- Hf3Zr3AlSn in No. 146, superlattice with 1/1 periodicity: PET-OMat-S (machine-learned potential) formation energy -0.24 eV/atom
- Fe2CuPtNi4 in P2/m, 1 + 1 superlattice: GGA-PBE net magnetic moment 1.05 μB/atom
- SnTiSe4 in No. 82: GGA-PBE hole mass (harmonic mean over directions) 0.717 m_e
- GaPO4 in No. 82: GW (G₀W₀@PBEsol) computed band gap 7.94 eV; vs lab value: GaPO4 (P3121): band gap 7.1 eV
- PtAg4 in No. 166: GGA-PBE formation energy -0.02 eV/atom
- FeBr2, sheet: GGA-PBEsol net magnetic moment 1.33 μB/atom
- Cs2SnGeI4Br2 in No. 47, superlattice with 2/2 periodicity: GGA-PBEsol volume 40.0 Å³/atom
- MoSe2, 2D form: PBE+D3(BJ) formation energy -0.57 eV/atom
- SnSSe, 2D form, bilayer, 180° twist, S on top of Se: r²SCAN+D3(BJ) (remark: doubtful) electron affinity 5.07 eV
- WS2, 2D form, bilayer, 180° twist, S on top of S: r²SCAN ionization energy 5.69 eV
- K2CdPbPSb in No. 7, superlattice with 2/2 periodicity: PET-OMAD-S (machine-learned potential) formation energy -0.25 eV/atom
- ZrTe2, 2D form: optB88-vdW work function 4.99 eV